DFT results

At the WC level, GaAl₃As₄ [Pm] shows a theoretical band gap of 1.11 eV. Measurements on Ga0.25Al0.75As (alloy, F-43m) find a band gap of 2.0 eV (300 K, indirect, Schottky barrier photoresponse).
According to RPBE, Si₅Ge₃ [P4̄3m] has a theoretical band gap of 0.63 eV.
At the GGA-PBE level, the (101̄0) Cd₆S₃TeSe₂ surface [P31m] (13.0 Å thick film) shows a theoretical band gap of 1.27 eV.
At the GGA-PBE level, a (001) slab of Cu₃Al₂ (parent-cubic {210} orientation, thickness of about 8 Å, with replacement of the outermost aluminum by indium) shows a theoretical band gap of 0.00 eV.
At the DFT-LDA level, TaP₂ [C2/m] shows a theoretical band gap of 0.00 eV.
At the HSE03 level, the (112̄0) Al₂PAs surface [R3m] (6.0 Å thick film) shows a theoretical band gap of 0.81 eV.
At the GGA-PBEsol level, IrSbTe [Pca2₁] shows a theoretical band gap of 0.45 eV.
According to GGA-PBEsol, the (112̄0) In₅P₂As₃ surface [R3m] (4.2 Å thick film) has a theoretical band gap of 1.59 eV. In experiments on In5P2As3 (alloy, F-43m), the band gap is 0.79 eV (film, 77 K, photoluminescence).
At the PBEsol+D3(BJ) level, the (112̄0) SnSi₂CGe₂ surface [P3m1] (7.6 Å thick film) (remark: doubtful: the gap is so narrow that the bands may be crossed or inverted) shows a theoretical band gap of 0.06 eV.
At the r²SCAN level, zinc-blende InAs [F-43m] (remark: doubtful: so small a gap may close between the k-points) shows a theoretical band gap of 0.08 eV. Experimentally, it has a band gap of 0.36 eV (cubic, 300 K).
According to GW (G0W0 from PBE), HgSbAsO6 [P312] has a theoretical band gap of 1.46 eV.
According to r2SCAN0, Sc₄InGa₃N₈ [P2/m] has a theoretical band gap of 2.86 eV.